With HSE06, we obtain for Fe replacing Ir (site 2 of 2) in Ir₃Ru (I4/mmm, #139) (1 in 24) (remark: doubtful) a net spin moment of the cell of 3.462 μB. Calculations on SnTi₃(110) surface (Cmcm, #63) (15.0 Å film) with r²SCAN yield a work function of 4.56 eV. Calculations on Al₃Ga₂PAs₄ (Imm2, #44) with r2SCAN+SOC (remark: doubtful: it includes the strain energy of another functional's geometry) yield a formation energy of -0.57 eV per atom. With r²SCAN, we obtain for Bi₃AsSe₃(010) surface (P2₁/m, #11) (8.4 Å film) a surface energy of 0.28 J/m². Calculations on neutral Sb on the In site (site 4 of 5) in SnIn₅Sb₃Te (P1, #1) (30-atom cell) with optPBE-vdW yield a computed gap between filled and empty levels of 0.192 eV. With r²SCAN, we obtain for the (100) surface of ScZr2Fe (Pnma) (9.4 Å film) a work function of 3.42 eV. With HSE06, we obtain for Hf replacing Sc in BiScSr₂O₆ (P2₁/c, #14) (1 in 4) a computed gap between filled and empty levels of 0.000 eV. With HSE06, we obtain for gadolinium niobate(010) surface (P2/c, #13) (10.9 Å film) an electron affinity of 3.30 eV. Calculations on Nb₉Ta₂ (C2/m, #12) with r²SCAN yield a density of states within about 0.4 eV of the Fermi level of 1.365 states/eV per atom. Calculations on the (100) surface of LiAuS2 (C2/m) (13.4 Å film) with BLYP yield an electron affinity of 5.16 eV. With r²SCAN, we obtain for RhMoTi₃ (Cmcm, #63) a density of states within about 0.2 eV of the Fermi level of 0.951 states/eV per atom. Calculations on Ir replacing Pt (next to 1 Al, 7 Ni and 4 Pt) in AlNi₅Pt₆ (C2/m, #12) (8.33% Ir) with PBEsol yield a density of states within about 0.4 eV of the Fermi level of 1.350 states/eV per atom, a spin polarisation near the Fermi level of -23.17 %, a net spin moment of the cell of 7.122 μB and a largest spin moment on one atom of 0.598 μB. With HSE06, we obtain for PdLaMg (P6̄2m, #189) a density of states within about 0.2 eV of the Fermi level of 0.595 states/eV per atom. With optPBE-vdW, we obtain for a neutral O vacancy defect (2-fold site) in FeCsS₂O₈ (P3̄, #147) (36-atom cell, from the pure elements) (remark: not the ground state; doubtful: it includes the strain energy of another functional's geometry) a formation energy of 2.55 eV. With r²SCAN, we obtain for Ga₂Co₂RhIrHf₂ (P4̄m2, #115) a magnetic moment of 0.25 μB per atom. With rVV10, we obtain for Cr replacing Mo in MoWS₂Te₂ (R3m, #160) (1 in 4) a substitution energy of 0.70 eV. With PBEsol, we obtain for Al replacing In in InCu₄Mg (F4̄3m, #216) (1 in 4) a density of states within about 0.4 eV of the Fermi level of 0.396 states/eV per atom. Calculations on Ge replacing Sb in AgSrBaSb (F4̄3m, #216) (1 in 8) with r2SCAN+SOC (remark: doubtful) yield a substitution energy of 1.51 eV. With BEEF-vdW, we obtain for the (110) surface of TaMo2Si6 (C2/m) (8.5 Å film) a density of states within about 0.2 eV of the Fermi level of 0.458 states/eV per atom. With r²SCAN, we obtain for a neutral Ca-on-Pd antisite in Ca2RhPd (Fm-3m) (32-atom cell) a density of states within about 0.4 eV of the Fermi level of 0.388 states/eV per atom. With HSE06+D3, we obtain for lead monoxide (P4/nmm, #129) a computed band gap of 2.15 eV. In experiments on PbO (P4/nmm), the band gap is 1.94 eV (300 K, optical absorption). With PBEsol, we obtain for NbEuNaKO₅(100) surface (P4/nmm, #129) (8.5 Å film) a magnetic moment of 0.67 μB per atom. With PBEsol, we obtain for InAuPd(112̄0) surface (R3̄m, #166) (8.8 Å film) a surface energy of 0.89 J/m². Calculations on Cl substituting for Se (3-fold site) in Sr2GeSe4 (Ama2) (1 in 16) with r2SCAN+rVV10 yield a net spin moment of the cell of 1 μB and a largest spin moment on one atom of 0.243 μB. Calculations on CaSb(101̄0) surface (P6₃/mmc, #194) (8.2 Å film) with r²SCAN yield a mean distance to the nearest neighbour of 3.030 Å, a distance between the film's outermost nuclei of 5.968 Å and a shortest distance between two atoms of 2.881 Å. With LDA, we obtain for a 2D sheet of SbSeCl (C2/m, #12) (1 layer) an ionization energy of 6.21 eV. Calculations on a neutral Rh vacancy in Rh6SnSb (Fm-3m) (32-atom cell) with WC yield a density of states within about 0.4 eV of the Fermi level of 1.077 states/eV per atom. Calculations on a neutral Sb vacancy defect in Al₃PAsSb (C222₁, #20) (24-atom cell, from the pure elements) with HSE06 (remark: doubtful: it includes the strain energy of another functional's geometry) yield a formation energy of 3.74 eV. With LDA, we obtain for the (001) surface of Ti4CSb2 (I4/mmm) (21.0 Å film) (remark: doubtful: it includes the strain energy of another functional's geometry) a surface energy of 0.87 J/m². With vdW-DF3-opt1, we obtain for Ti substituting for Hf in CaHfCu4Al2 (P-6m2) (1 in 4) (remark: doubtful: it includes the strain energy of another functional's geometry) a substitution energy of 0.27 eV. Calculations on neutral interstitial Nb in Al₅NbTi₄ (Cm, #8) (30-atom cell) with PBEsol (remark: doubtful: a label or description may not fit the structure that was computed) yield a density of states within about 0.4 eV of the Fermi level of 0.760 states/eV per atom. Calculations on AlCu₂Ti (P6₃/mmc, #194) with PET-OMAD-S (machine-learned potential) yield a formation energy of -0.28 eV per atom.